Within HSE06 hybrid DFT, RbK2Nb3O9 (P3m1) (remark: doubtful: it includes the strain energy of another functional's geometry) is found to have a KNbO3–RbNbO3 mixing energy (R3m endmembers as reference) of 2.386 meV atom⁻¹.

Within MVS, CsNaMoCl6 (P312) is found to have an electronic density of states near the Fermi level (within about 0.2 eV) of 0.828 states/eV per atom, a spin polarization near EF of 100 % and a maximum local spin moment of 1.790 μ_B.

ordered Hg0.8Zn0.2S0.2Se0.8 (R3m) was studied in Stillinger-Weber (force field) (remark: without LO-TO splitting), where its highest Γ-point phonon frequency equals 340 1/cm.

Tl2CdZnF6 (Fm-3m) was studied in HSE06 hybrid DFT (remark: without LO-TO splitting), where its highest Γ-point phonon frequency equals 481 1/cm.

Within HSE06 hybrid DFT, Ba2HfSe4 (I4/mmm) (ε_biax = +1.5% in the (001) plane, all other strains zero) is found to have an average nearest-neighbor distance ⟨dNN⟩ of 2.805 Å, a shortest center-to-vertex distance in the Se coordination polyhedron of 2.622 Å and a longest Se bond length in the first coordination shell of 2.675 Å.

Within HSE06 hybrid DFT, Ag4TiTe4 (I-42m) (remark: without LO-TO splitting) is found to have a highest Γ-point phonon frequency of 252 1/cm.

InAl2GaAsBi3 (Pm) (at 3 GPa) was studied in r2SCAN meta-GGA (remark: without LO-TO splitting), where its highest Γ-point phonon frequency equals 333 1/cm.

AlGa2PO7 (Cm) was studied in HSE06 hybrid DFT, where its theoretical minimum direct band gap equals 6.049 eV.

Within DFT (PBEsol), ZrTa7 (P4/mmm) is found to have a C33 of 236.7 GPa, a C44 of 62.77 GPa, a ν_VRH of 0.367, an isotropic aggregate VP of 4.073 km s⁻¹, a transverse sound velocity vt of the polycrystalline aggregate of 1.866 km s⁻¹ and an elastic Debye temperature θD of 238.4 K.

CaLiSn (I4/mmm) was studied in OFR2, where its ΔHf equals -0.50 eV per atom.

Fe2Co (I4/mmm) (at 4 GPa) was studied in AM05, where its mean atomic volume equals 10.8 Å3/atom.

rhombohedral Sb (-0.5% (11-20) biaxial strain) was studied in HSE12, where its wavenumber of the lowest-lying optical phonon at the Brillouin zone centre (negative if imaginary) equals 134.3 1/cm.

Within DFT (PBEsol), Mo2GaC MAX phase is found to have a mean atomic volume of 13.0 Å3/atom.

Within PET-OMat-S (machine-learned potential), Ti3WN2 (Imm2) is found to have a wavenumber of the lowest-lying optical phonon at the Brillouin zone centre (negative if imaginary) of 153.8 1/cm.

Within PET-MAD-S 1.6+D3(BJ) (machine-learned potential), TlGaSSe (P6_3mc) (remark: without LO-TO splitting) is found to have a highest Γ-point phonon frequency of 291 1/cm.

Al3P2As (I-4m2) (+1% (001) biaxial strain) was studied in r2SCAN meta-GGA, where its lattice parameter along the a axis equals 3.957 Å, its lattice constant c equals 16.45 Å, its density equals 2.809 g/cm^3, its average nearest-neighbor distance ⟨dNN⟩ equals 2.398 Å, its shortest center-to-vertex distance in the Al coordination polyhedron equals 2.388 Å and its longest Al bond length in the first coordination shell equals 2.444 Å.

Ir2CdAl (P4/mmm) was studied in PET-OMat-S (machine-learned potential), where its Hill-averaged shear modulus GH equals 86.87 GPa, its Hill-averaged Young's modulus equals 224.9 GPa, its C11 equals 299.2 GPa, its C12 equals 118.6 GPa, its C13 equals 140.3 GPa and its C33 equals 247.4 GPa.

SnZr3 (I4/mmm) was studied in PET-MAD-S 1.6 (machine-learned potential), where its mean atomic volume equals 22.2 Å3/atom. In experiments on SnZr3 (Pm-3n), the volume is 22.31 Å³/atom (diffraction).

Within r²SCAN+D3(BJ)-ATM, paraelectric BaAl2O4 (+1.8% shear deformation between [1-100] and [0001]) is found to have a static k value of 11.5.

ordered In0.5Ga0.5S0.5Se0.5 (P6_3mc) (+1.5% shear deformation between [1-100] and [0001]) was studied in MACE-MPA-0+D3(BJ) (machine-learned potential), where its wavenumber of the lowest-lying optical phonon at the Brillouin zone centre (negative if imaginary) equals 20.55 1/cm.

Within PET-MAD-S 1.6 (machine-learned potential), ordered Sn0.25Ge0.125Si0.625 (P-42m) (+3% [110] uniaxial strain) is found to have an elastic strain energy of 6.531 meV atom⁻¹ and a uniaxial tensile stress (negative in compression) of 2.987 GPa.

Sc3Pd2Au (P4/mmm) was studied in HSE03, where its mean atomic volume equals 18.5 Å3/atom.

NaBaSF (P4/nmm) was studied in HSE06 hybrid DFT, where its theoretical bandgap energy equals 4.34 eV.

Within DFT (PBEsol), CdSiP2 (I-42d) (ε_biax = +2% in the (100) plane, all other strains zero) is found to have a wavenumber of the lowest-lying optical phonon at the Brillouin zone centre (negative if imaginary) of 67.40 1/cm, an average electronic part of the relative permittivity of 11.27 and a mean long-wavelength refractive index of 3.356. In the lab, unstrained CdSiP2 (I-42d) shows a refractive index of 3.379 (at 632.8 nm, along c, 300 K).

Within DFT (PBEsol), NbNiGe (I4/mmm) is found to have an electronic density of states near the Fermi level (within about 0.2 eV) of 0.694 states/eV per atom, a Hill-averaged shear modulus GH of 98.80 GPa, a Hill-averaged Young's modulus of 255.2 GPa, a C11 of 295.1 GPa, a C12 of 162.9 GPa and a C13 of 138.5 GPa.

Within r²SCANh, ScInS2 (P63/mmc) (-3% biaxial strain in the (0001) plane) is found to have a mean atomic volume of 21.5 Å3/atom.

Within MS-B86bl, Hf3SSe2Te3 (P3m1) (-4.5% biaxial strain in the (0001) plane) is found to have an electronic density of states near the Fermi level (within about 0.2 eV) of 0.263 states/eV per atom.

Within SevenNet-l3i5 (machine-learned potential), Pr2Cu2GeSn (P-6m2) is found to have a mean atomic volume of 22.8 Å3/atom.

ZrAuIn2 (P4/mmm) was studied in HSE06 hybrid DFT, where its bulk elastic modulus equals 106 GPa.

Within rVV10, MoWReS5Te (Cm) is found to have a ΔHf of -0.62 eV per atom.

YSc2In3 (P4/mmm) was studied in optB86b-vdW, where its electronic density of states near the Fermi level (within about 0.2 eV) equals 0.618 states/eV per atom.

Within r2SCAN meta-GGA, SnF3 (Fm-3m) is found to have a ΔHf of -2.57 eV per atom.